First-principles data

Calculations on trigonal RaPbTeO6 (space group P312) with PBEsol yield a static dielectric constant of 11.5.

With PBEsol, we obtain for rhombohedral ZnIn4P4S (space group R3m) a hole mass (harmonic mean over directions) of 0.158 m_e, a shear modulus (Hill average) of 31.32 GPa, a Young's modulus (Hill average) of 81.25 GPa, an elastic constant C11 of 115.4 GPa and an elastic constant C12 of 45.98 GPa.

With PBEsol, we obtain for orthorhombic MnFeB2 (space group Amm2) (under biaxial strain of +1.5% in the (001) plane) a magnetic moment of 0.76 μB per atom. When unstrained MnFeB2 (alloy, Pnma) is measured, the saturation moment per atom is 0.6816 μB (magnetometry).

With PBEsol, we obtain for monoclinic Sn5GeSi4C2 (space group Cm) (under biaxial strain of +2% in the (001) plane) an energy relative to the unstrained cell of 9.218 meV/atom and a mean in-plane stress, positive in tension of 3.314 GPa.

Calculations on monoclinic CuHgInTe3 (space group Cm) with PBEsol yield a bulk modulus of 47 GPa.

With WC, we obtain for tetragonal ditantalum silicide (space group I4/mcm) (+2.4% biaxial strain in (110), no Poisson relaxation) a computed band gap of 0.00 eV. In experiments on unstrained Ta2Si (I4/mcm), the band gap is 0 eV (metallic, no gap).

With LDA, we obtain for monoclinic BaHfAs2O8 (space group C2/m) (at p = 8 GPa) a computed smallest direct gap of 3.939 eV.

With SevenNet-l3i5 (machine-learned potential), we obtain for rhombohedral BaRuF6 (space group R-3m) a volume of 15.3 Å³ per atom.

Calculations on Ga2Al2PN3 (space group Pmm2) with PET-MAD-S 1.6 (machine-learned potential) yield a bulk modulus of 157 GPa.

Calculations on triclinic Sb3AsNb4O16 (space group P1) with HSE06 yield a computed band gap of 3.52 eV.

With r2SCAN, we obtain for monoclinic CsGaSe2 (space group C2/c) a density of 4.277 g/cm³, a mean distance to the nearest neighbour of 2.768 Å, a lattice constant a of 7.759 Å, a lattice constant b of 12.70 Å, a lattice constant c of 6.196 Å and a β of the conventional cell of 113.5 °. Experimentally, CsGaSe2 (C2/c) has a = 11.048 Å (293 K, powder X-ray diffraction, on the paper's own axes).

Calculations on monoclinic Cd2ZnHgTe4 (space group Pm) with PET-OMat-S (machine-learned potential) yield a shear modulus (Hill average) of 14.89 GPa, a Young's modulus (Hill average) of 39.25 GPa, a highest zone-centre vibration of the computed cell of 161.0 cm⁻¹, an energy of mixing from CdHgTe2 and CdZnTe2 in the Pmc21 structure of 5.877 meV/atom, a Poisson's ratio (Hill average) of 0.318 and a longitudinal speed of sound in a polycrystal of 3.052 km/s.